crystal	symmetry	system	theory	result	expt.
AlB2-type zirconium diboride	P6/mmm	biaxially strained by +1% in the (10-10) plane	PBEsol	atomic volume 10 A^3/atom	unstrained ZrB2 (P6/mmm): volume = 10.18 Å³/atom (diffraction)
MgAgP	F-43m	-	LDA	DOS within ~0.2 eV of E_F 0.053 states/eV per atom	-
ReB2 (rhenium diboride)	R-3m	-	r2SCAN	DOS within ~0.2 eV of E_F 0.262 states/eV per atom; Drude plasma energy ħω_p averaged over directions 6.188 eV; unscreened plasma energy in the basal plane 6.495 eV; c-axis Drude plasma frequency 5.522 eV; mean ρ_0 × λ over crystal directions 9.661 10⁻¹⁶ Ω m²; ρλ perpendicular to the c-axis 8.633 10⁻¹⁶ Ω m²	-
AlB2-type vanadium diboride	P6/mmm	-	r2SCAN	atomic volume 8 A^3/atom	volume = 7.82 Å³/atom (diffraction)
3C-silicon carbide	F-43m	-	PBEsol	average electron effective mass 0.29 m0	electron mass = 0.31 m_e (zincblende)
Ti2AlC MAX phase	-	-	PBEsol	lattice constant a 3.038 angstrom; c 13.63 angstrom; theoretical density 4.107 g/cm^3; average distance from each atom to its closest neighbor 2.285 angstrom; minimum distance from Al to its nearest neighbors 2.870 angstrom; d_max from Al to its first coordination shell 3.038 angstrom	a = 3.04 Å (Cr2AlC type), density = 4.1 g/cm³ (211 MAX phase)
antifluorite lithium sulfide	-	under +4.5% shear between [110] and [001]	revPBE	computed smallest valence-to-conduction band gap at the same k-point 3.944 eV	-
altaite (lead telluride)	-	-	PET-OMAD-S (machine-learned potential)	v_L (polycrystal) 2.816 km/s; transverse elastic wave velocity in the polycrystal 1.543 km/s; θ_D^el 159.0 K	longitudinal speed of sound = 2900 m/s (NaCl type), transverse speed of sound = 1600 m/s (NaCl type), Debye temperature = 127 K (NaCl type, 298 K, diffraction, X-ray Debye-Waller factors)
beta-Sn	I41/amd	-	PBE	DOS within ~0.2 eV of E_F 0.499 states/eV per atom; average electron speed at the Fermi level 12.37 10⁵ m/s; E − E(diamond structure) 45.01 meV per atom	-
rock-salt MgS	Fm-3m	-	GW (G₀W₀@PBE)	computed VBM–CBM gap 4.2 eV	-
AgAlS2 (silver aluminium sulfide)	P3m1	uniaxial [0001] strain of +1.5%	PBEsol	B_0 84 GPa	-
fluorite calcium fluoride	-	biaxially strained by -1% in the (001) plane	PBE	average electron effective mass 0.55 m0	-